Computed values

Formula; Space group; System; Method; Remark; Result; expt.
Mg₅Pb intermetallic; P6̄2m; Sn on the Mg site (Sn(Mg)) (next to 10 Mg and 2 Pb), 1 of 30 replaced; optB88-vdW; doubtful: it includes the strain energy of another functional's geometry; ΔE_sub -0.15 eV; -
Bi4AsTe4Br; C2/m; -; r2SCAN+rVV10; -; E_f -0.27 eV/atom; -
α-cristobalite-like CO2; P41212; (100) surface, 4.1 Å film; PBEsol; -; conduction band minimum below the vacuum level 3.36 eV; -
SnGeO₄; P4̄2₁m; vanadium on the Sn site, doped with 25% vanadium; PBEsol; -; "computed max. energy gap near E_F 0.680 eV; computed HOMO-LUMO gap 0.508 eV"; -
TiSiC₂(101̄0) surface; P6₃mc; 11.2-Å-thick slab; LDA; doubtful: it includes the strain energy of another functional's geometry; surface energy 2.33 J m-2; -
CuAl₂O₄ (copper aluminum oxide); I4₁/amd; Sb on the Cu site (Sb(Cu)), 1 of 4 replaced; PBEsol; doubtful; net spin magnetic moment per cell 0.429 μB; -
GaAl₆BP₈; I4̄m2; -; HSE06; -; "computed max. energy gap near E_F 1.829 eV; computed HOMO-LUMO gap 1.829 eV"; -
AlB2-type MgB₂(112̄0) surface; -; 6.2-Å-thick slab; PBE+D3(BJ); -; vacuum work function 4.36 eV; -
CdS (cadmium sulfide); R3m; Cu on the Cd site (Cu(Cd)), -0.75% (111) epitaxial strain, dopant fraction 1/16; PBEsol; -; "lattice parameter a 4.094 angstrom; lattice parameter c 9.988 angstrom; doped-site bond distance d_avg, averaged over the 4 nearest neighbours 2.286 angstrom; per-atom volume change ΔV/V_0 -1.532 %"; -
rock-salt LuS; Fm-3m; -; PBEsol; -; E_f -2.01 eV/atom; formation enthalpy = -416.6 kJ/mol (powder, 298 K, Knudsen effusion mass spectrometry with Gibbs-Duhem integration)
Co2AlFe; P4/mmm; -; LDA; doubtful: the average over energy may be far from the value at the Fermi level itself, and can even change the other way; "DOS within ~0.4 eV of E_F 0.703 states/eV per atom; spin polarization P close to the Fermi level -19.85 %"; -
HfSSe; R3m; P on the Se site (P(Se)) (site 2 of 2), 1 of 8 replaced; RPBE; doubtful: it includes the strain energy of another functional's geometry; ΔE_sub 2.19 eV; -